Calculated properties

With r2SCAN, we obtain for the (110) surface of YPt2Ge in Pnma (7.6 Å film) an average DOS within approximately ±0.2 eV of the Fermi level of 0.426 states/eV per atom.
With r2SCAN, we obtain for a thin film exposing the (010) face of ZrRuIn (thickness ≈ 12 Å, indexed as {001} in the underlying tetragonal cell, Zn substituted for the outermost In) a vacuum work function of 3.01 eV.
With WC, we obtain for tetragonal PbTiO3 (remark: doubtful: it relaxed to a cell whose proportions differ from the given one's by over 8%) an arithmetic mean of the Voigt and Reuss shear moduli of 61.45 GPa, a Young's modulus E in the Hill approximation of 155.0 GPa, a single-crystal elastic constant C11 of 274.2 GPa, a single-crystal elastic constant C12 of 115.2 GPa, a single-crystal elastic constant C13 of 80.96 GPa and a single-crystal elastic constant C33 of 84.76 GPa. In experiments on PbTiO3 (P4mm), the Young's modulus is 81 GPa (298 K), the C11 is 237 GPa (tetragonal), the C12 is 101 GPa (single crystal, Brillouin scattering), the C13 is 70 GPa (tetragonal) and the C33 is 66 GPa (tetragonal).
Calculations on Fe6ZrGe4 in R-3m with PBEsol (remark: not the ground state) yield a magnetic moment of 0.93 μB/atom.
Calculations on In5GaN3PAs2 in Cm with MS-B86bl (remark: doubtful: it includes the strain energy of another functional's geometry) yield a formation energy per atom of 0.13 eV per atom.
With r2SCAN, we obtain for BeHgS2 in I-42d an a of 5.488 Å and a lattice constant c of 10.24 Å.
Calculations on the (010) surface of Ga5P2Sb3 in Imm2 (10.3 Å film) with PBEsol yield a computed lowest direct bandgap of 0.516 eV. In experiments on GaP0.40Sb0.60 (alloy, zinc blende, F-43m), the band gap is 1.04 eV (film, 300 K, spectroscopic ellipsometry).
Calculations on Va_Se[0] (site 1 of 3) in HfTaSe3Te in P3m1 (periodic cell with 24 atoms) with HSE06+D3(BJ) yield an average DOS within approximately ±0.4 eV of the Fermi level of 0.393 states/eV per atom.
With mTASK, we obtain for Na substituting for Ca in CaO2 in C2/c (1 in 18) a net spin magnetization integrated over the cell of 1 μB and a largest single-site spin moment (m_max) of 0.126 μB.
With TM, we obtain for Br_I (site 4 of 5) in Cs2Hg3I8 in P1 (1/16 substitution) a computed largest eigenvalue gap in the neighborhood of the Fermi level of 1.900 eV and a computed electronic gap between occupied and empty levels of 1.900 eV.
Calculations on the (1 0 0) FeSb2O6 surface in P4_2/mnm (4.7-Å-thick slab) with HSE06 (remark: doubtful: the result may have an error that comes from the set-up or the analysis) yield a largest single-site spin moment (m_max) of 3.896 μB.
Calculations on Cu_i[0] in CuN3C3H4Cl in P-1 (periodic cell with 24 atoms) with r2SCAN+D3(BJ) yield a net spin magnetization integrated over the cell of 1 μB and a largest single-site spin moment (m_max) of 0.202 μB.